| crystal | symmetry | system | measured | method | remark | electron affinity [eV] |
|---|---|---|---|---|---|---|
| ZnAlPS | - | (112̄0)-oriented slab, thickness t ≈ 13 Å (ordered-cell indices) | - | r²SCAN | - | 3.9 |
| AgSbS2 | Pnma | (100) surface, 12.4 Å film | - | r²SCAN | - | 4.8 |
| Cs2TlSb | P21/m | (010) surface, 4.7 Å film | - | MS0 | - | 1.6 |
| beta-osmium tetraphosphide(001) surface | No. 2 | 11.7 Å thick film | - | HISS | - | 4.4 |
| SrZn2F6 | P-31m | (11-20) surface, 10.6 Å film | - | HISS | - | 2.5 |
| hexagonal In₂AlAs₃(101̄0) surface | No. 186 | 7.3 Å thick film | - | HISS | - | 3.7 |
| LiLuTe2 | P-3m1 | (11-20) surface, 6.3 Å film | - | PBEsol | - | 3.8 |
| monoclinic ordered MoSe₁.₅Te₀.₅ | No. 12 | freestanding sheet, 1-layer-thick film | - | OFR2 | doubtful | 4.0 |
| trigonal InGa₂N₂As(112̄0) surface | No. 156 | 7.1 Å thick film | - | PBEsol | - | 4.5 |
| monoclinic antimony trisulfide (Sb₂S₃) | No. 14 | freestanding sheet, 4L | - | HISS | - | 3.7 |
| hexagonal zirconium diselenide (ZrSe₂) | No. 186 | freestanding sheet, 4L | ZrSe2 (P-3m1): electron affinity = 5.02 eV ((001) face, photoemission threshold minus known band gap) | rev-vdW-DF2 | doubtful | 5.6 |
| monoclinic LuBiO₄(001) surface | No. 13 | 5.4 Å thick film | - | HISS | - | 5.5 |
| trigonal PtSSe | No. 164 | freestanding sheet, 2L | - | r2SCAN+D3(BJ) | - | 5.1 |
| RaAg2SnSe4 | I222 | (100) surface, 10.5 Å film | - | r²SCAN | doubtful: the cells may differ in a second way, such as a distortion that only some of them made, so their differences needn't come from the stated change | 4.2 |
| monoclinic TiSn₃S₇Se | No. 6 | freestanding sheet, 1-layer-thick film | - | r2SCAN+D3(BJ) | - | 5.9 |
| Na2TiTeO6 | R-3 | (11-20) surface, 10.8 Å film | - | N12 | - | 4.5 |